Calculated properties

Y3N2 (Fddd) | r2SCAN+D4 | magnetic moment per atom: 0.00 μB per atom
CePt2In6Sn(118) slab (I4/mmm) | RPBE | surface energy per unit area: 0.65 J/m2
Nd2NiMnO6 (P21/c) | a search for hops corrected in HSE06 (with a learned potential, which alone relaxed some or all structures) | Em (Cu_i, lowest-barrier path, HSE06): 0.638 eV
Sc4GeS2 (Cmcm) | DFT (r2SCAN) | weighted surface energy of the Wulff shape: 1.02 J/m2 | percentage of total facet area from the dominant form in the equilibrium morphology: 48 % | equilibrium crystal shape (ECS) flatness: 1.034 | crystal elongation from the Wulff construction: 1.1 | Wulff crystal sphericity: 0.91 | E_form (5 nm NP): -1.373 eV/atom
Bi3SbSe3 (P21/m) | r2SCAN+rVV10 | cell volume per atom: 32.0 A^3/atom
eta-Ta2N3(100) slab (Pnma) | DFT (r2SCAN) | r2SCAN-calculated hydrogen adsorption energy ΔE_H: -1.08 eV | E_ads of OH (r2SCAN): -1.151 eV | ΔE(H*) − ΔE(OH*) computed with r2SCAN: 0.07 eV
YMg4Pd (Pmma) | DFT (r2SCAN) | bulk elastic modulus: 53 GPa
Cu2HgSiSe3S(110) slab (Cm) | HSE06, as a correction to r2SCAN (remark: about 0.3 eV more on a face of like energy; a learned potential puts a cut that couldn't be used 0.11 J/m² lower) | depth of the HSE06 conduction band minimum below the vacuum level: 4.29 eV | ionization energy of the lowest-energy surface (HSE06): 5.37 eV
AgAl31O48 (R3) | DFT (r2SCAN) (remark: the magnetic order is undecided) | largest site-resolved magnetic moment: 0.77 μB | saturation magnetisation μ_0M_s: 0.03 T | E(lowest non-FM order) − E(FM): 0.0 meV per magnetic atom
Ca2CdP2 (Cmc21) | DFT (r2SCAN) | electron effective mass in the lightest direction: 0.20 m0 | largest principal value of the conduction-band effective mass tensor: 1.37 m0 | vertical energy gap from the conduction band edge to the next band up: 1.02 eV | smallest splitting between the lowest and next conduction bands near the conduction band minimum: 0.00 eV | absolute CBM offset between spin channels: 0.00 eV | effective hole mass mh* along the direction of smallest mass: 0.24 m0
La2MgSnO6 (P21/c) | hybrid DFT (HSE06) | theoretical energy band gap: 5.81 eV
EuZnIn3 (I4mm) | r2SCAN+rVV10 | crystal elongation from the Wulff construction: 1.16 | equilibrium crystal shape (ECS) flatness: 1 | percentage of total facet area from the dominant form in the equilibrium morphology: 48 % | weighted surface energy of the Wulff shape: 0.899 J/m2 | E_form (5 nm NP): -0.252 eV/atom | Wulff crystal sphericity: 0.96
B2C18O4F12 (C2/c) | DFT (r2SCAN) | cell volume per atom: 13.4 A^3/atom [expt.: B2C18O4F12 (P21/c): volume = 11.63 Å³/atom (291 K, diffraction)]
Ag2NiMnO4(12-1) slab (P2/c), on: cation | r2SCAN+U | CO adsorption energy at a metal or metalloid cation site: -0.47 eV | H2O adsorption energy at a metal or metalloid cation site: -0.83 eV | CO adsorption energy minus H2O adsorption energy on a metal/metalloid cation: 0.36 eV
MgZn15Si8O40 (P1) | DFT (r2SCAN) | E_f: -1.91 eV/atom
Sc3PdAl3Ge2 (P-62m) | r2SCAN+rVV10 | magnetic moment per atom: 0.00 μB per atom